Simulation summary

1. monoclinic Mg4Ta6Mo6Ge2C9 [C2/m]: r2SCAN-L volume 14 Å³/atom
2. monoclinic Cu3O2(BO3) [P2_1/c]: r2SCAN+U+rVV10 volume 10 Å³/atom
3. BiAs3O6 [P4332]: DFT (PBEsol) volume 17 Å³/atom
4. Zr3O [P6322]: r2SCAN meta-GGA volume 18 Å³/atom; vs experiment: Zr3O (R-3c): volume 17.83 Å³/atom (diffraction)
5. HfSb [Cmcm]: r2SCAN meta-GGA volume 24 Å³/atom
6. rhombohedral Ba4GeO6 [R-3c]: r2SCAN meta-GGA volume 17 Å³/atom
7. rhombohedral MgV2F12 [R-3]: r2SCAN+U+rVV10 volume 12 Å³/atom
8. orthorhombic BaSrWO5 [Pnma]: r2SCAN meta-GGA volume 14 Å³/atom
9. SnTa2O6 [P21/m]: r2SCAN meta-GGA volume 15 Å³/atom; vs experiment: SnTa2O6 (Cc): volume 12.85 Å³/atom (diffraction)
10. tetragonal BaCu16Hg7Ge8S32 [P-42m]: r2SCANh volume 20 Å³/atom
11. trigonal GeNF [P-3m1]: vdW-DF-cx volume 13 Å³/atom
12. Y3AlO6 [Cmc21]: r2SCAN+rVV10 volume 13 Å³/atom
13. triclinic BiRhTi4Sn14O40 [P-1]: r2SCANh volume 12 Å³/atom
14. triclinic Hg4Zn3BeSe8 [P1]: r2SCAN+rVV10 volume 25 Å³/atom
15. orthorhombic Ti3Sb [Cmme]: r2SCAN meta-GGA volume 18 Å³/atom; vs experiment: Ti3Sb (Pm-3n): volume 17.76 Å³/atom (diffraction)
16. tetragonal CoGa2N3 [P-4m2]: r2SCAN meta-GGA volume 11 Å³/atom